When La₃Mg₅ScGa₆ (F222, no. 22) is calculated with PBEsol, the density is 4.904 g/cm³, the mean distance to the nearest neighbour is 2.756 Å, the lattice constant a is 6.220 Å, the lattice constant b is 11.69 Å, the lattice constant c is 18.65 Å and the mean distance from the Mg site to its 8 nearest neighbours is 2.945 Å.
We ran r²SCAN+D3(BJ) on WHfS₄ (Cmm2, no. 35) and found that its density is 6.790 g/cm³, its mean distance to the nearest neighbour is 2.442 Å, its lattice constant a is 3.310 Å, its lattice constant b is 12.43 Å, its lattice constant c is 5.831 Å and its mean distance from the Hf site to its 6 nearest neighbours is 2.522 Å.
When ZrAgSn (I4/mmm, no. 139) is calculated with r2SCAN, the density is 8.315 g/cm³, the mean distance to the nearest neighbour is 2.911 Å, the lattice constant a is 4.114 Å, the lattice constant c is 15.00 Å and the mean distance from the Sn site to its 9 nearest neighbours is 2.926 Å.
When FePt₃Cu₂ (P4/mmm, no. 123) is calculated with r2SCAN, the density is 15.60 g/cm³, the mean distance to the nearest neighbour is 2.603 Å, the lattice constant a is 3.081 Å, the lattice constant c is 8.613 Å and the mean distance from the Cu site to its 14 nearest neighbours is 2.780 Å.
We ran PBEsol on Mn₃IrN (Pm3̄m, no. 221) (remark: not the ground state; doubtful) and found that its density is 12.01 g/cm³, its mean distance to the nearest neighbour is 2.012 Å, its lattice constant a is 3.715 Å and its mean distance from the Mn site to its 2 nearest neighbours is 1.858 Å. In experiments on it, a = 3.913 Å (cubic antiperovskite).
We ran PBEsol on HfCoNi₄ (F4̄3m, no. 216) and found that its density is 10.94 g/cm³, its mean distance to the nearest neighbour is 2.452 Å, its lattice constant a is 6.594 Å and its mean distance from the Co site to its 16 nearest neighbours is 2.762 Å.
We ran PBEsol on MnAu4 (C2/m) (remark: not the ground state) and found that its density is 17.03 g/cm³, its mean distance to the nearest neighbour is 2.813 Å, its lattice constant a is 9.075 Å, its lattice constant b is 3.964 Å, its lattice constant c is 6.433 Å and its β of the conventional cell is 134.8 °. Experiment gives MnAu4 (ordered tetragonal, I4/m) a density of 16.7 g/cm³.
When HfMoFe (Imma, no. 74) is calculated with PBEsol, the density is 11.95 g/cm³, the mean distance to the nearest neighbour is 2.647 Å, the lattice constant a is 5.046 Å, the lattice constant b is 5.215 Å, the lattice constant c is 6.979 Å and the mean distance from the Hf site to its 16 nearest neighbours is 3.003 Å.
We ran r2SCAN on MoS₃ (P6₃, no. 173) and found that its density is 3.752 g/cm³, its mean distance to the nearest neighbour is 2.193 Å, its lattice constant a is 6.023 Å, its lattice constant c is 5.414 Å and its mean distance from the S site to its first shell of neighbours is 2.193 Å.
We ran r²SCAN+rVV10 on InSbSe₂ (R3m, no. 160) and found that its density is 5.847 g/cm³, its mean distance to the nearest neighbour is 2.898 Å, its lattice constant a is 4.066 Å, its lattice constant c is 23.48 Å and its mean distance from the Se site to its first shell of neighbours is 2.924 Å.
We ran PBEsol on GdMnRuGe₂ (I4̄m2, no. 119) (remark: not the ground state) and found that its density is 8.970 g/cm³, its mean distance to the nearest neighbour is 2.565 Å, its lattice constant a is 4.009 Å, its lattice constant c is 10.56 Å and its mean distance from the Gd site to its 16 nearest neighbours is 3.210 Å.
When IrCo₂CuGa₄ (R3̄m, no. 166) is calculated with r2SCAN, the density is 10.80 g/cm³, the mean distance to the nearest neighbour is 2.508 Å, the lattice constant a is 4.140 Å, the lattice constant c is 20.27 Å and the mean distance from the Cu site to its 8 nearest neighbours is 2.514 Å.
We ran r2SCAN on HfMn₂Zn₃ (P4/mmm, no. 123) (remark: not the ground state) and found that its density is 8.706 g/cm³, its mean distance to the nearest neighbour is 2.678 Å, its lattice constant a is 3.108 Å, its lattice constant c is 9.565 Å and its mean distance from the Mn site to its 14 nearest neighbours is 2.848 Å.
When Sr2SeTe (P4/nmm) is calculated with r2SCAN, the density is 3.968 g/cm³, the mean distance to the nearest neighbour is 3.015 Å, the lattice constant a is 5.413 Å, the lattice constant c is 10.90 Å and the mean distance from the Se site to its 5 nearest neighbours is 2.939 Å.
When Pb₃Mg₂Se₅ (R3̄m, no. 166) is calculated with r2SCAN, the density is 6.854 g/cm³, the mean distance to the nearest neighbour is 2.924 Å, the lattice constant a is 4.146 Å, the lattice constant c is 52.00 Å and the mean distance from the Mg site to its 6 nearest neighbours is 2.818 Å.
We ran r2SCAN on CdFeC2O6 (R-3) (spins alternating (10-10) planes) and found that its density is 4.544 g/cm³ and its mean distance to the nearest neighbour is 1.465 Å.
We ran r2SCAN on Ag₃BiO₄ (P4̄3m, no. 215) and found that its density is 7.158 g/cm³, its mean distance to the nearest neighbour is 2.147 Å and its lattice constant a is 5.173 Å.
We ran r2SCAN on TiNiGe (P4/nmm) and found that its density is 7.113 g/cm³, its mean distance to the nearest neighbour is 2.488 Å, its lattice constant a is 3.666 Å, its lattice constant c is 6.226 Å and its mean distance from the Ti site to its 13 nearest neighbours is 2.892 Å. When TiNiGe (NiTiSi type, Pnma) is measured, the density is 7.11 g/cm³ (293 K, X-ray density, X-ray diffraction).
When Au₅Zn₄Al (P4/mmm, no. 123) is calculated with r2SCAN, the density is 13.48 g/cm³, the mean distance to the nearest neighbour is 2.719 Å, the lattice constant a is 3.122 Å, the lattice constant c is 16.09 Å and the mean distance from the Au site to its 14 nearest neighbours is 2.913 Å.
When ZnS₂C₂Te₆F₆ (R3̄, no. 148) is calculated with r²SCAN+D3(BJ), the density is 4.477 g/cm³, the mean distance to the nearest neighbour is 2.020 Å, the lattice constant a is 6.591 Å, the lattice constant c is 30.56 Å and the mean distance from the Te site to its first shell of neighbours is 2.827 Å.
We ran r2SCAN on Ca₄Cu₈GaGeAs₆ (I4̄2m, no. 121) and found that its density is 6.023 g/cm³, its mean distance to the nearest neighbour is 2.560 Å, its lattice constant a is 5.792 Å, its lattice constant c is 20.72 Å and its mean distance from the Ga site to its 4 nearest neighbours is 2.491 Å.
We ran HSE06 on Rb2MoOCl5 (I4mm) and found that its density is 2.953 g/cm³, its mean distance to the nearest neighbour is 2.506 Å, its lattice constant a is 7.207 Å, its lattice constant c is 9.962 Å and its mean distance from the Rb site to its 12 nearest neighbours is 3.589 Å.
When rock-salt CdSe (+1.5% [001] uniaxial strain) is calculated with r2SCAN, the density is 6.849 g/cm³, the mean distance to the nearest neighbour is 2.834 Å, the shortest distance from Cd to its first shell of neighbours is 2.834 Å, the longest distance from Cd to its first shell of neighbours is 2.888 Å and the mean transverse strain is -0.397 %. In experiments on unstrained CdSe (wurtzite, P63mc), the density is 5.6738 g/cm³ (298 K, X-ray density).
When CrCo₂PdN (P4/mmm, no. 123) is calculated with r2SCAN, the density is 8.513 g/cm³, the mean distance to the nearest neighbour is 2.069 Å, the lattice constant a is 3.797 Å, the lattice constant c is 3.927 Å and the mean distance from the Cr site to its 2 nearest neighbours is 1.964 Å.
When Ta₂Pd₂AlIn (P4̄m2, no. 115) is calculated with HSE06, the density is 10.53 g/cm³, the mean distance to the nearest neighbour is 2.624 Å, the lattice constant a is 4.305 Å, the lattice constant c is 6.097 Å and the mean distance from the Pd site to its 8 nearest neighbours is 2.638 Å.
When ordered ZrS₀.₅Te₁.₅ (Pm, no. 6) is calculated with r²SCAN+rVV10, the density is 5.600 g/cm³, the mean distance to the nearest neighbour is 2.734 Å, the lattice constant a is 6.691 Å, the lattice constant b is 3.911 Å, the lattice constant c is 6.769 Å and the β of the conventional cell is 90.86 °.
When Ta₂HgBr₆ (C2/m, no. 12) is calculated with r²SCAN+D3(BJ), the density is 6.880 g/cm³, the mean distance to the nearest neighbour is 2.676 Å, the lattice constant a is 13.98 Å, the lattice constant b is 3.368 Å, the lattice constant c is 10.70 Å and the β of the conventional cell is 92.84 °.
We ran PBEsol on Hf₂Ni₂Au (P4/mbm, no. 127) and found that its density is 14.31 g/cm³, its mean distance to the nearest neighbour is 2.549 Å, its lattice constant a is 6.914 Å, its lattice constant c is 3.260 Å and its mean distance from the Hf site to its 6 nearest neighbours is 2.618 Å.
We ran PBEsol on LiCrO2 (C2/m) and found that its density is 4.456 g/cm³, its mean distance to the nearest neighbour is 2.002 Å, its lattice constant a is 4.854 Å, its lattice constant b is 2.905 Å, its lattice constant c is 5.076 Å and its β of the conventional cell is 108.8 °.
We ran r2SCAN on PtAg3 (P63/mmc) (started as P63/mmc) and found that its density is 11.78 g/cm³, its mean distance to the nearest neighbour is 2.673 Å, its lattice constant a is 4.546 Å, its lattice constant c is 8.173 Å and its shortest distance from Pt to another atom is 2.625 Å.
We ran PBEsol on V₃Te₄ (C2/m, no. 12) and found that its density is 7.470 g/cm³, its mean distance to the nearest neighbour is 2.644 Å, its lattice constant a is 14.01 Å, its lattice constant b is 3.562 Å, its lattice constant c is 6.572 Å and its β of the conventional cell is 115.9 °. As measured, it has a = 14.099, b = 3.715, c = 6.687 Å (single crystal, single-crystal diffraction, on the paper's own axes).
We ran r2SCAN on CoAg₂Cu₃ (P3m1, no. 156) and found that its density is 9.491 g/cm³, its mean distance to the nearest neighbour is 2.572 Å, its lattice constant a is 2.674 Å, its lattice constant c is 13.14 Å and its mean distance from the Co site to its 12 nearest neighbours is 2.663 Å.